{"formula": "C-type lanthanum(III) oxide", "xc": "GGA-PBE", "remark": "doubtful: it includes the strain energy of another functional's geometry", "E_form [eV atom⁻¹]": -3.47, "observed": "La2O3 (A-type (hexagonal), P-3m1): formation enthalpy -1793 kJ/mol (298.15 K, combustion calorimetry)"}
{"formula": "Pt2NI", "sg": "P-4m2", "xc": "PET-OMAD-S (machine-learned potential)", "remark": "doubtful: it relaxed to a cell whose proportions differ from the given one's by over 8%", "frequency of the lowest Γ-point optical mode (negative values denote imaginary frequencies) [cm^-1]": 75.94}
{"formula": "ordered In0.5Al0.5As0.5P0.5", "sg": "Pmm2", "case": "+1% uniaxial strain along [100]", "xc": "PBE0@PBE", "theoretical lowest direct bandgap [eV]": 2.260}
{"formula": "tantalum molybdenum nitride TaMoN2", "sg": "P-3m1", "xc": "PET-OMAD-S (machine-learned potential)", "remark": "without LO-TO splitting", "highest Γ-point phonon frequency [cm^-1]": 554}
{"formula": "calcium cadmium fluoride CaCdF4", "sg": "P4/mmm", "case": "+0.8% biaxial strain in the (100) plane", "xc": "GGA-PBE", "directional harmonic mean hole mass ⟨1/m_h*⟩⁻¹ [m_0]": 2.035, "strain energy [meV per atom]": 0.564, "average in-plane stress (tensile positive) [GPa]": 0.972}
{"formula": "Ga2Se2Te", "sg": "R-3m", "case": "on the lattice of Sb2Se2Te", "xc": "LDA", "density of states within about 0.2 eV of the Fermi energy [states/eV per atom]": 0.438}
{"formula": "ordered Sn0.5Si0.5HfO4", "sg": "Pmmn", "xc": "HSE06@PBE", "theoretical energy band gap [eV]": 4.63}
{"formula": "strontium manganese arsenide SrMn2As2", "sg": "P-3m1", "case": "+1.6% biaxial strain in the (0001) plane, other dimensions held", "xc": "GGA-PBE", "remark": "doubtful", "density of states within about 0.2 eV of the Fermi energy [states/eV per atom]": 0.174}
{"formula": "terbium iron antimonide TbFe4Sb12", "sg": "Im-3", "xc": "GGA-PBE", "E_form [eV atom⁻¹]": -0.17}
{"formula": "CsBa2PI2", "sg": "P-6m2", "xc": "SevenNet-l3i5 (machine-learned potential)", "G_H [GPa]": 10.34, "isotropic Young's modulus in the Voigt–Reuss–Hill (VRH) scheme [GPa]": 26.07, "stiffness matrix element C11 [GPa]": 37.54, "stiffness matrix element C12 [GPa]": 13.50, "stiffness matrix element C13 [GPa]": 8.68, "stiffness matrix element C33 [GPa]": 29.18}
{"formula": "InAlSb2", "sg": "P3m1", "case": "-1.5% biaxial strain in the (0001) plane", "xc": "GGA-PBEsol", "directional harmonic mean hole mass ⟨1/m_h*⟩⁻¹ [m_0]": 0.094, "strain energy [meV per atom]": 5.245, "average in-plane stress (tensile positive) [GPa]": -1.621}
{"formula": "titanium molybdenum niobium oxide TiMo2NbO8", "sg": "C2/m", "xc": "GGA-PBEsol", "remark": "not the ground state", "net spin moment [μB/atom]": 0.13}
{"formula": "zinc-blende gallium(III) antimonide", "sg": "F-43m", "case": "-1.5% uniaxial strain along [110]", "xc": "GGA-PBE", "crystallographic density D_x [g cm⁻³]": 5.341, "average nearest-neighbour interatomic distance [angstrom]": 2.679, "shortest bond length from Ga to its first coordination sphere [angstrom]": 2.679, "first-shell Ga bond distance (max.) [angstrom]": 2.690, "average Poisson strain [%]": 0.354, "observed": "unstrained GaSb (cubic, F-43m): density 5.613 g/cm³ (298 K)"}
{"formula": "Si9C", "sg": "Imm2", "case": "+6.75% shear strain between [001] and [010]", "xc": "LDA", "theoretical energy band gap [eV]": 0.00}
{"formula": "ordered Hf0.5Ti0.5Si", "sg": "Pmmm", "xc": "GGA-PBEsol", "density of states within about 0.2 eV of the Fermi energy [states/eV per atom]": 0.492, "mean Fermi speed [10⁵ m/s]": 4.587}
{"formula": "PbMg3S4", "sg": "R3m", "case": "at 2 GPa", "xc": "GGA-PBE", "remark": "doubtful", "directional harmonic mean hole mass ⟨1/m_h*⟩⁻¹ [m_0]": 2.109}
{"formula": "tantalum tungsten molybdenum nitride TaWMoN3", "sg": "P3m1", "xc": "PET-MAD-S 1.6 (machine-learned potential)", "frequency of the lowest Γ-point optical mode (negative values denote imaginary frequencies) [cm^-1]": 77.62}
{"formula": "L12 triiron aluminide", "case": "spins ferromagnetic", "xc": "LDA", "remark": "doubtful: it includes the strain energy of another functional's geometry", "E_form [eV atom⁻¹]": -0.17, "observed": "Fe3Al (Fm-3m): formation enthalpy -78 kJ/mol (assessed experimental data)"}
{"formula": "NbSe2 (niobium(IV) selenide)", "sg": "P6_3/mmc", "case": "at 3 GPa", "xc": "PBE+D3(BJ)", "ρλ along the c-axis [10⁻¹⁶ Ω m²]": 39.61}
{"formula": "titanium indium phosphide TiInP2", "sg": "P4/mmm", "xc": "SevenNet-l3i5 (machine-learned potential)", "bulk modulus B_0 [GPa]": 92}
{"formula": "ordered Sc0.8In0.2N", "sg": "Immm", "xc": "LDA", "mean atomic volume [Å3/atom]": 11.2}
{"formula": "C14 ZrOs2", "xc": "SevenNet-0 (machine-learned potential)", "mean atomic volume [Å3/atom]": 17.1, "observed": "volume 16.57 Å³/atom (diffraction)"}
{"formula": "beta′-AgZn", "case": "+2% biaxial strain in the (001) plane", "xc": "r²SCAN", "mean atomic volume [Å3/atom]": 15.7, "observed": "unstrained AgZn (Pm-3m): volume 15.72 Å³/atom (diffraction)"}
{"formula": "hafnium zirconium nitride HfZr5N6", "sg": "Pmmm", "xc": "PET-OMat-S (machine-learned potential)", "mean atomic volume [Å3/atom]": 12.1}
{"formula": "KCuCrN2", "sg": "P-4m2", "xc": "GGA-PBE", "mean atomic volume [Å3/atom]": 15.5}
{"formula": "ordered Ga0.5Al0.5N", "sg": "P3m1", "xc": "GGA-PBEsol", "ε(0)": 9.4}
{"formula": "Cr6Co16Ge7", "sg": "Fm-3m", "xc": "GGA-PBE", "net spin moment [μB/atom]": 0.85}
{"formula": "chromium iron aluminum antimonide CrFeAlSb", "sg": "P2_1", "case": "+2% uniaxial strain along [001]", "xc": "r²SCAN", "net spin moment [μB/atom]": 1.13}
{"formula": "GaAl2SbAs2", "sg": "P3m1", "xc": "PET-MAD-S 1.6 (machine-learned potential)", "mean atomic volume [Å3/atom]": 25.0}
{"formula": "molybdenum rhenium sulfide MoReS4", "case": "atomically thin sheet", "xc": "LDA", "remark": "doubtful: it includes the strain energy of another functional's geometry", "E_form [eV atom⁻¹]": -0.74}
{"formula": "ilmenite magnesium metatitanate", "xc": "PBE0", "theoretical lowest direct bandgap [eV]": 5.920, "observed": "band gap 3.7 eV (geikielite)"}
{"formula": "FePtNi2 intermetallic", "sg": "Pmm2", "case": "-1.5% biaxial strain in the (001) plane", "xc": "GGA-PBE", "net spin moment [μB/atom]": 1.19}